First-principles data

CsTlCl2 (space group P-3m1)
functional: PBE
lowest optical-branch frequency at the BZ center (negative for an imaginary mode): 17.50 1/cm
one-third of the trace of the high-frequency dielectric tensor: 3.023
n_avg (long-wavelength limit, mean over directions): 1.739
Δn (n_e − n_o): 0.011

Hg3Zn5S8 (space group P3m1)
functional: MACE-MPA-0 (machine-learned potential)
polycrystalline shear modulus in the Voigt-Reuss-Hill approximation: 23.79 GPa
Young's modulus E in the Hill approximation: 63.07 GPa
elastic tensor component C11: 89.66 GPa
elastic tensor component C12: 46.20 GPa
elastic tensor component C13: 38.88 GPa
elastic tensor component C33: 117.4 GPa

Cs2Zn2Cl3Br3 (space group P-6m2), (10-10) biaxial strain, ε = +1.2%
functional: PBE
electron band mass: 0.38 m_0

SiAs2O7 (space group P6_3/m)
functional: revTPSS
directional harmonic mean hole mass ⟨1/m_h*⟩⁻¹: 2.901 m_0

MoCoCu2 (space group Amm2), +3% uniaxial strain along [100]
functional: PBE
maximum first-shell bond length around cobalt: 2.687 angstrom
avg. transverse strain ε_T: -0.684 %

Mn2AgZn (space group P4/mmm)
functional: PET-OMat-S (machine-learned potential)
remark: not the ground state; without LO-TO splitting
maximum zone-center phonon frequency (no LO-TO splitting): 210 1/cm

wurtzite AlSb, (0001) biaxial strain, ε = -1.5%
functional: PBEsol
electron band mass: 0.28 m_0
measured: unstrained AlSb (F-43m): electron mass = 0.3 m_e (approximate)

BiSbSe2Te, free-standing 2D crystal, uniaxial strain of +4% parallel to the shortest primitive vector
functional: PBEsol
average nearest-neighbor distance: 2.872 angstrom
vertical distance between the top and bottom atoms: 7.082 angstrom
shortest Te–neighbor distance in the first coordination shell: 3.137 angstrom
maximum first-shell bond length around tellurium: 3.224 angstrom
in-plane lateral strain: -1.240 %

CdB2ZrO6 (space group R-3), (0001) biaxial strain, ε = -1%
functional: PBEsol
electron band mass: 0.63 m_0

PdNiGeSi (space group Pmn2_1)
functional: PBEsol
volume per atom: 14 A^3/atom

Hf2TiS6, free-standing 2D crystal
functional: PBEsol
ionisation energy: 6.1 eV

fcc Ti
functional: LAK
elastic tensor component C44: 73.41 GPa
polycrystalline Poisson's ratio ν (Hill average): 0.323
longitudinal wave velocity of the polycrystalline aggregate: 6.158 km s⁻¹
v_t (polycrystal): 3.146 km s⁻¹
θ_D from the mean sound velocity: 398.9 K
measured: Ti (P63/mmc): Poisson's ratio = 0.32 (298 K), longitudinal speed of sound = 6100 m/s (typical value), transverse speed of sound = 3.165 km/s (polycrystal, 298 K, ultrasonic), Debye temperature = 420 K (low-temperature value)

A15 Nb3Ge, (110) biaxial strain, ε = +1%
functional: r²SCAN
mass density: 8.502 g/cm^3
average nearest-neighbor distance: 2.627 angstrom
shortest Nb–neighbor distance in the first coordination shell: 2.524 angstrom
maximum first-shell bond length around niobium: 3.195 angstrom
strain perpendicular to the (110) plane: -1.129 %
measured: unstrained Nb3Ge (β-W type, Pm-3n): density = 8.47 g/cm³ (X-ray density)

Zn2HfPbO6 (space group R3)
functional: PBEsol
remark: doubtful
directional harmonic mean hole mass ⟨1/m_h*⟩⁻¹: 4.139 m_0

IrCo3GeSi3 (space group R3)
functional: PET-OMat-S (machine-learned potential)
elastic tensor component C44: 84.57 GPa
polycrystalline Poisson's ratio ν (Hill average): 0.317
longitudinal wave velocity of the polycrystalline aggregate: 5.867 km s⁻¹
v_t (polycrystal): 3.037 km s⁻¹
θ_D from the mean sound velocity: 442.0 K

Al2B4N3P3 (space group Cm), (001) biaxial strain, ε = -3%
functional: PBE+D3(BJ)
D(E) averaged from about 0.4 eV below to about 0.4 eV above E_F: 0.091 states/eV per atom
total energy per atom referenced to zero strain: 18.25 meV atom⁻¹
mean biaxial stress (tension positive): -7.689 GPa